Computed values

Formula  Symmetry  System  Theory  Result  measured
orthorhombic AgAlO2 (silver aluminium oxide)  Pna21  at a pressure of 8 GPa  r²SCAN+D3(BJ)  calculated density 5.867 g/cc; mean nearest-neighbour (NN) spacing 1.872 Å; shortest Ag–X distance (X any atom) 2.287 Å  -
L21 MnPd2Ge  -  -  DFT-PBEsol  calculated density 9.836 g/cc; mean nearest-neighbour (NN) spacing 2.653 Å; unit-cell edge length a 6.126 Å; mean distance between the manganese site and the 8 closest atoms 2.653 Å  a = 6.182 Å (L2_1, partially disordered)
hexagonal Hf6BSnSi  P-6  -  DFT-PBEsol  calculated density 12.30 g/cc; mean nearest-neighbour (NN) spacing 2.653 Å; unit-cell edge length a 7.360 Å; c 3.536 Å; average distance from the Hf site to the atoms in its nearest-neighbour shell 2.941 Å  -
InGa2Sb3  P63mc  -  DFT-PBE  calculated density 5.329 g/cc; mean nearest-neighbour (NN) spacing 2.726 Å; unit-cell edge length a 4.482 Å; c 22.19 Å; mean distance between the antimony site and the 4 closest atoms 2.756 Å  -
Ga4As2N3Sb3  Cm  -  DFT-r2SCAN  calculated density 5.668 g/cc; mean nearest-neighbour (NN) spacing 2.156 Å; unit-cell edge length a 19.38 Å; lattice parameter b 3.116 Å; c 8.178 Å; lattice angle β of the conventional cell 97.36 °  -
rock salt yttrium(III) phosphide  Fm-3m  -  DFT-PBE  calculated density 4.371 g/cc; mean nearest-neighbour (NN) spacing 2.834 Å; unit-cell edge length a 5.669 Å; mean distance between the yttrium site and the 6 closest atoms 2.834 Å  density 4.388 g/cm³ (X-ray), a = 5.662 Å (diffraction)
CaCl2-type vanadium(IV) oxide  Pnnm  -  DFT-PBEsol  calculated density 4.762 g/cc; mean nearest-neighbour (NN) spacing 1.907 Å; unit-cell edge length a 4.539 Å; lattice parameter b 4.539 Å; c 2.807 Å; shortest V–X distance (X any atom) 1.907 Å  VO2 (P21/c): density 4.65 g/cm³ (specific gravity)
Mo2GaC MAX phase  -  -  DFT-PBE  calculated density 8.478 g/cc; mean nearest-neighbour (NN) spacing 2.281 Å; unit-cell edge length a 3.062 Å; c 13.20 Å; mean distance between the molybdenum site and the 3 closest atoms 2.118 Å  density 8.79 g/cm³ (theoretical density from lattice parameters), a = 3.01, c = 13.18 Å (MAX phase)
anatase-type SnO2  I41/amd  -  DFT-PBEsol  calculated density 6.063 g/cc; mean nearest-neighbour (NN) spacing 2.064 Å; unit-cell edge length a 4.014 Å; c 10.25 Å; mean distance between the tin site and the 6 closest atoms 2.069 Å  SnO2 (cassiterite, P42/mnm): density 6.99 g/cm³ (gem-quality mineral)
Ta2O5  Pbam  -  DFT-PBEsol  calculated density 6.018 g/cc; mean nearest-neighbour (NN) spacing 1.864 Å; unit-cell edge length a 5.709 Å; lattice parameter b 11.95 Å; c 3.574 Å; shortest Ta–X distance (X any atom) 1.821 Å  Ta2O5 (β, orthorhombic): density 8.18 g/cm³
trigonal HgZrNSb  P3m1  -  DFT-PBE  calculated density 6.570 g/cc; mean nearest-neighbour (NN) spacing 2.310 Å; unit-cell edge length a 4.619 Å; c 5.849 Å; average distance from the Zr site to the atoms in its nearest-neighbour shell 1.875 Å  -
cubic NbAs (niobium monoarsenide)  Fm-3m  -  DFT-PBE  calculated density 7.606 g/cc; mean nearest-neighbour (NN) spacing 2.636 Å; unit-cell edge length a 5.272 Å; shortest Nb–X distance (X any atom) 2.636 Å  NbAs (tetragonal, I41md): density 7.93 g/cm³
L12 Pt3Zn  Pm-3m  -  DFT-PBEsol  calculated density 18.56 g/cc; mean nearest-neighbour (NN) spacing 2.740 Å; unit-cell edge length a 3.876 Å; mean distance between the platinum site and the 12 closest atoms 2.740 Å  a = 3.893 Å (L1_2, below about 800 C)
orthorhombic VS (vanadium(II) sulfide)  Cmcm  -  DFT-PBEsol  calculated density 5.403 g/cc; mean nearest-neighbour (NN) spacing 2.352 Å; unit-cell edge length a 3.121 Å; lattice parameter b 5.399 Å; c 6.055 Å; mean distance between the sulfur site and the 6 closest atoms 2.353 Å  VS (phase not stated): density 4.89 g/cm³ (specific gravity)
tetragonal Ba2TiRuO6  P4/mmm  -  DFT-PBE  calculated density 6.581 g/cc; mean nearest-neighbour (NN) spacing 2.172 Å; unit-cell edge length a 4.019 Å; c 8.118 Å; shortest Ru–X distance (X any atom) 2.009 Å  -
monoclinic SnSiO3  P2/c  -  DFT-r2SCAN  calculated density 4.854 g/cc; mean nearest-neighbour (NN) spacing 1.732 Å; unit-cell edge length a 5.339 Å; lattice parameter b 4.773 Å; c 5.379 Å; lattice angle β of the conventional cell 103.5 °  -
monoclinic MnSbO3  C2/c  alternating spin-up and spin-down (100) planes  DFT-PBE  calculated density 5.602 g/cc; mean nearest-neighbour (NN) spacing 1.932 Å  -
tetragonal Sr2TiCrO6  P4/mmm  -  DFT-PBE  calculated density 5.215 g/cc; mean nearest-neighbour (NN) spacing 2.097 Å; unit-cell edge length a 3.890 Å; c 7.807 Å; mean distance between the strontium site and the 12 closest atoms 2.754 Å  -
trigonal MgCdZn2O4  P3m1  -  DFT-PBE  calculated density 5.131 g/cc; mean nearest-neighbour (NN) spacing 2.014 Å; unit-cell edge length a 3.354 Å; c 11.01 Å; mean distance between the oxygen site and the 4 closest atoms 2.062 Å  -
hexagonal BaS (barium monosulfide)  P63/mmc  wurtzite-type initial configuration  DFT-PBEsol  calculated density 3.645 g/cc; mean nearest-neighbour (NN) spacing 3.070 Å; unit-cell edge length a 5.318 Å; c 6.301 Å; shortest Ba–X distance (X any atom) 3.070 Å  BaS (phase not stated): density 4.25 g/cm³ (cubic)
Al2SbBr  P-6m2  -  rev-vdW-DF2  calculated density 3.614 g/cc; mean nearest-neighbour (NN) spacing 2.706 Å; unit-cell edge length a 3.634 Å; c 20.54 Å; average distance from the Al site to the atoms in its nearest-neighbour shell 2.726 Å  -
IrAu  Pm-3m  -  DFT-r2SCAN  calculated density 20.24 g/cc; mean nearest-neighbour (NN) spacing 2.747 Å; unit-cell edge length a 3.172 Å; mean distance between the gold site and the 8 closest atoms 2.747 Å  -
tetragonal LuBiO3  I4/mcm  -  DFT-PBE  calculated density 8.894 g/cc; mean nearest-neighbour (NN) spacing 2.290 Å; unit-cell edge length a 6.164 Å; c 8.489 Å; mean distance between the bismuth site and the 6 closest atoms 2.289 Å  -
orthorhombic InCuS  Cmme  -  DFT (LDA)  calculated density 4.669 g/cc; mean nearest-neighbour (NN) spacing 2.306 Å; unit-cell edge length a 5.696 Å; lattice parameter b 10.06 Å; c 5.222 Å; mean distance between the sulfur site and the 2 closest atoms 2.090 Å  -
rhombohedral VSeTe  R3m  -  PBE+D3(BJ)  calculated density 6.638 g/cc; mean nearest-neighbour (NN) spacing 2.547 Å; unit-cell edge length a 3.420 Å; c 19.08 Å; mean distance between the vanadium site and the 6 closest atoms 2.583 Å  -
PbTiO3  R3m  -  DFT-PBEsol  calculated density 8.198 g/cc; mean nearest-neighbour (NN) spacing 1.995 Å; unit-cell edge length a 5.556 Å; c 6.888 Å  PbTiO3 (P4mm): density 7.78 g/cm³ (ceramic)
Sc2YAlN4  Cm  -  DFT-PBEsol  calculated density 4.778 g/cc; mean nearest-neighbour (NN) spacing 2.141 Å; unit-cell edge length a 10.44 Å; lattice parameter b 3.150 Å; c 5.595 Å; lattice angle β of the conventional cell 98.62 °  -
orthorhombic Cu2InSb  Pmma  -  DFT-PBE  calculated density 7.761 g/cc; mean nearest-neighbour (NN) spacing 2.638 Å; unit-cell edge length a 5.099 Å; lattice parameter b 4.153 Å; c 7.350 Å; mean distance between the copper site and the 8 closest atoms 2.691 Å  -
HfVSe4  P2/m  -  PBE+D3(BJ)  calculated density 7.044 g/cc; mean nearest-neighbour (NN) spacing 2.549 Å; unit-cell edge length a 5.927 Å; lattice parameter b 3.533 Å; c 6.140 Å; lattice angle β of the conventional cell 90.10 °  -
orthorhombic FeIrP  Amm2  -  DFT-PBE  calculated density 12.04 g/cc; mean nearest-neighbour (NN) spacing 2.258 Å; unit-cell edge length a 3.667 Å; lattice parameter b 10.52 Å; c 5.984 Å; average distance from the Ir site to the atoms in its nearest-neighbour shell 2.675 Å  -
hexagonal DyH3O3  -  -  DFT-PBE  calculated density 5.650 g/cc; mean nearest-neighbour (NN) spacing 1.182 Å; unit-cell edge length a 6.385 Å; c 3.555 Å; mean distance between the dysprosium site and the 15 closest atoms 2.583 Å  density 5780 kg/m³, or 5.78 g/cm³ (hexagonal), a = 6.286, c = 3.577 Å
WP2  P63/mmc  -  DFT-PBE  calculated density 8.105 g/cc; mean nearest-neighbour (NN) spacing 2.264 Å; unit-cell edge length a 3.385 Å; c 10.15 Å; average distance from the P site to the atoms in its nearest-neighbour shell 2.180 Å  WP2 (phase not stated): density 9.17 g/cm³ (X-ray)